{"compound": "hexagonal Ti2CS", "space_group": "P63/mmc, No. 194", "method": "rev-vdW-DF2", "single-crystal elastic constant C33 [GPa]": 365, "single-crystal elastic constant C44 [GPa]": 169, "single-crystal elastic constant C66 [GPa]": 121}
{"compound": "hexagonal AlTi3C2", "space_group": "P63/mmc, No. 194", "method": "rVV10", "single-crystal elastic constant C33 [GPa]": 292, "single-crystal elastic constant C44 [GPa]": 119, "single-crystal elastic constant C66 [GPa]": 136}
{"compound": "ZnO", "method": "HSE06", "single-crystal elastic constant C33 [GPa]": 220, "single-crystal elastic constant C44 [GPa]": 42.8, "single-crystal elastic constant C66 [GPa]": 45.7, "experiment": "C33 = 210.9 GPa (single crystal, 300 K), C44 = 42.5 GPa (hexagonal, single crystal, 293 K), C66 = 44.3 GPa (hexagonal, class 6mm)"}
{"compound": "cubic V2MnO4", "space_group": "Fd-3m, No. 227", "method": "optB86b-vdW", "single-crystal elastic constant C33 [GPa]": 226, "single-crystal elastic constant C44 [GPa]": 44.1, "single-crystal elastic constant C66 [GPa]": 44.1}
{"compound": "CoCO3", "space_group": "R-3c", "method": "PBEsol", "single-crystal elastic constant C33 [GPa]": 156, "single-crystal elastic constant C44 [GPa]": 53.2, "single-crystal elastic constant C66 [GPa]": 65.6}
{"compound": "hübnerite (WMnO4)", "method": "MS2", "single-crystal elastic constant C33 [GPa]": 270, "single-crystal elastic constant C44 [GPa]": 67.4, "single-crystal elastic constant C66 [GPa]": 41.1}
{"compound": "delta-AlO2H", "space_group": "Pmn21, No. 31", "method": "HSEsol", "single-crystal elastic constant C33 [GPa]": 390, "single-crystal elastic constant C44 [GPa]": 186, "single-crystal elastic constant C66 [GPa]": 139}
{"compound": "rock-salt CsH", "space_group": "Fm-3m, No. 225", "method": "PBE0", "single-crystal elastic constant C33 [GPa]": 22.6, "single-crystal elastic constant C44 [GPa]": 5.7, "single-crystal elastic constant C66 [GPa]": 5.7}
{"compound": "D03 GaFe3", "method": "vdW-DF3-opt2", "single-crystal elastic constant C33 [GPa]": 209, "single-crystal elastic constant C44 [GPa]": 141, "single-crystal elastic constant C66 [GPa]": 141}
{"compound": "orthorhombic BaV2O6·H2O", "space_group": "P212121, No. 19", "method": "PBE0", "single-crystal elastic constant C33 [GPa]": 30.5, "single-crystal elastic constant C44 [GPa]": 11.9, "single-crystal elastic constant C66 [GPa]": 25.5}
{"compound": "SnHf2C MAX phase", "space_group": "P63/mmc, No. 194", "method": "r2SCAN0", "single-crystal elastic constant C33 [GPa]": 275, "single-crystal elastic constant C44 [GPa]": 109, "single-crystal elastic constant C66 [GPa]": 86.7}
{"compound": "chalcopyrite CuGaSe2", "space_group": "I-42d", "method": "revPBE", "single-crystal elastic constant C33 [GPa]": 78.0, "single-crystal elastic constant C44 [GPa]": 37.6, "single-crystal elastic constant C66 [GPa]": 37.8}
{"compound": "orthorhombic ZrCaO3", "method": "r2SCAN", "single-crystal elastic constant C33 [GPa]": 269, "single-crystal elastic constant C44 [GPa]": 84.6, "single-crystal elastic constant C66 [GPa]": 96.3}
{"compound": "cubic CaRbF3", "space_group": "Pm-3m, No. 221", "method": "AM05", "single-crystal elastic constant C33 [GPa]": 103, "single-crystal elastic constant C44 [GPa]": 20.1, "single-crystal elastic constant C66 [GPa]": 20.1}
{"compound": "α-Bi", "method": "vdW-DF2", "single-crystal elastic constant C33 [GPa]": 19.4, "single-crystal elastic constant C44 [GPa]": 6.5, "single-crystal elastic constant C66 [GPa]": 17.9, "experiment": "C33 = 38.2 GPa (single crystal, 298 K, adiabatic), C44 = 11.3 GPa (single crystal, 293 K, ultrasonic), C66 = 19.4 GPa (at 290 K, by ultrasonic pulse echo overlap, on a single crystal)"}
{"compound": "jadarite LiNaHSiB3O8", "method": "LDA", "single-crystal elastic constant C33 [GPa]": 136, "single-crystal elastic constant C44 [GPa]": 40.6, "single-crystal elastic constant C66 [GPa]": 34.2}